Task: estimate the WC result for Mg2SiTe4 (I-42m, No. 121).
Answer: formation energy -0.43 eV per atom

Task: estimate the DFT-PBEsol result for MnCu3Te2Se2 (Cmm2).
Answer: magnetic moment 0.25 μB per atom

Task: estimate the DFT-r2SCAN result for Sn3Rh2RuU3 (P-6, No. 174) (biaxially strained by +0.5% in the (0001) plane).
Answer: volume 21.3 Å³ per atom

Q: What does mBEEF give for monoclinic benzene (C6H6) (at 1 gigapascals)?
A: The electron effective mass is 1.42 electron masses.

Task: estimate the WC result for NbAg3 (Fm-3m).
Answer: density of states within about 0.2 eV of the Fermi level 0.438 states/eV per atom and mean Fermi velocity 3.958 10⁵ m/s

Q: What does SevenNet-l3i5 (machine-learned potential) give for Tb2O2S (I4/mmm)?
A: The elastic constant C11 is 192.1 GPa, the elastic constant C12 is 49.01 GPa, the elastic constant C13 is 33.73 GPa, the elastic constant C33 is 148.2 GPa and the elastic constant C44 is -12.53 GPa.

Q: What does CHGNet 0.3.0 (machine-learned potential) give for Pt5Cu7 (Cm) (+3% biaxial strain in the (001) plane, other dimensions held)?
A: The energy relative to the unstrained cell is 25.53 meV/atom and the mean in-plane stress, positive in tension is 9.200 GPa.

Q: What does DFT-r2SCAN give for Pb5Mg2S5Se2 (Cm, No. 8)?
A: The lattice constant a is 18.14 Å, the lattice constant b is 4.087 Å, the lattice constant c is 10.07 Å, the density is 6.683 g/cm³, the mean distance to the nearest neighbour is 2.758 Å and the β of the conventional cell is 110.9 °.

Q: What does rVV10 give for C16H22S8 (P-1, No. 2)?
A: The electron effective mass is 1.60 electron masses.

Task: estimate the DFT-r2SCAN result for B2 TiAl (Pm-3m).
Answer: density of states within about 0.2 eV of the Fermi level 0.949 states/eV per atom and mean Fermi velocity 3.177 10⁵ m/s

Q: What does DFT-HSE06 give for AlCuBr4 (I-4, No. 82) (remark: doubtful: two programs disagree under PBEsol)?
A: The mean distance to the nearest neighbour is 2.345 Å, the lattice constant c is 10.53 Å and the mean distance from the Al site to its 4 nearest neighbours is 2.317 Å.

Q: What does DFT-r2SCAN give for Ni4Mo (R-3m, No. 166)?
A: The formation energy is 0.16 eV per atom.

Task: estimate the DFT-r2SCAN result for V3GaN (Cmcm).
Answer: density of states within about 0.2 eV of the Fermi level 0.742 states/eV per atom

Q: What does DFT-HSE06 give for Al5InP2As4 (P3m1) (-1% uniaxial strain along [1-100])?
A: The lattice constant a is 3.984 Å, the lattice constant c is 19.75 Å, the density is 3.716 g/cm³, the mean distance to the nearest neighbour is 2.433 Å, the shortest distance from In to its first shell of neighbours is 2.545 Å and the longest distance from In to its first shell of neighbours is 2.550 Å.

Q: What does HSEsol+SOC give for Na3ClBr2 (P-3m1, No. 164)?
A: The electron effective mass is 0.34 electron masses.

Q: What does r2SCAN+D3(BJ) give for SiSe2 (P-3m1, No. 164) (biaxially strained by +2.25% in the (0001) plane)?
A: The volume is 22.2 Å³ per atom.
Experimentally, unstrained SiSe2 (Ibam) has a volume of 28.25 Å³/atom (diffraction).

Q: What does DFT (LDA) give for ZnCN2 (P63/mmc, No. 194) (remark: doubtful)?
A: The hole mass (harmonic mean over directions) is 1.285 m_e.

Q: What does DFT-HSE06 give for CuSr2O2I (R-3m, No. 166) (biaxially strained by -1.6% in the (0001) plane)?
A: The calculated smallest direct gap is 4.201 eV, the energy relative to the unstrained cell is 4.092 meV/atom and the mean in-plane stress, positive in tension is -1.722 GPa.

Q: What does DFT-r2SCAN give for Ru2CoNi2Al3 (R3m) (+2% uniaxial strain along [1-100])?
A: The magnetic moment is 0.36 μB per atom.

Q: What does DFT-HSE06 give for Sc2YAlN4 (P4mm) (on the lattice of Sc2InAlN4)?
A: The calculated smallest direct gap is 0.902 eV.

Task: estimate the DFT-r2SCAN result for Zr2ScRh3 (Immm).
Answer: volume 17.6 Å³ per atom

Q: What does r2SCAN+rVV10 give for Li2RuBr6 (R-3)?
A: The largest spin moment on one atom is 1.430 μB.

Q: What does rVV10+U give for UAg2O4 (I4/mmm, No. 139)?
A: The volume is 16.0 Å³ per atom.

Task: estimate the DFT (LDA) result for ZrMoN2 (P-6m2, No. 187) (remark: doubtful: it includes the strain energy of another functional's geometry).
Answer: formation energy -1.48 eV per atom

Q: What does DFT-r2SCAN give for Mn2FePtPd2 (P4mm) (+3% uniaxial strain along [110]) (remark: not the ground state)?
A: The reflectance at 589 nm is 51.76 %, the refractive index at 589 nm is 2.352, the extinction coefficient at 589 nm is 2.875, the refractive index at 193 nm is 1.071 and the extinction coefficient at 193 nm is 1.802.

Task: estimate the DFT-r2SCAN result for Hf5MoCo4 (P4/mmm).
Answer: formation energy -0.33 eV per atom

Q: What does PET-MAD-S 1.6 (machine-learned potential) give for AgC2N3 (Pnma) (at 4 GPa)?
A: The volume is 12.3 Å³ per atom.
Measurements on AgC2N3 (Pnma) at ambient pressure find a volume of 14.53 Å³/atom (diffraction).

Q: What does DFT-r2SCAN give for ZrCaLi2As4 (P4mm, No. 99) (biaxially strained by -0.75% in the (110) plane)?
A: The density of states within about 0.2 eV of the Fermi level is 0.313 states/eV per atom, the energy relative to the unstrained cell is 1.084 meV/atom and the mean in-plane stress, positive in tension is -0.968 GPa.

Q: What does DFT-PBEsol give for AlZn5Ag2 (I4/mmm, No. 139) (initial space group I4mm)?
A: The volume is 14.9 Å³ per atom.

Task: estimate the DFT-r2SCAN result for ordered RbTa0.5Nb0.5O3 (Imm2, No. 44) ([010], [100] shear strain component = +3.38%).
Answer: calculated band gap 2.69 eV

Q: What does DFT-HSE06 give for FeRuTiGe (F-43m, No. 216)?
A: The calculated band gap is 1.37 eV.

Task: estimate the DFT-r2SCAN result for CsK2MnO4 (I-42m).
Answer: electron effective mass 2.73 electron masses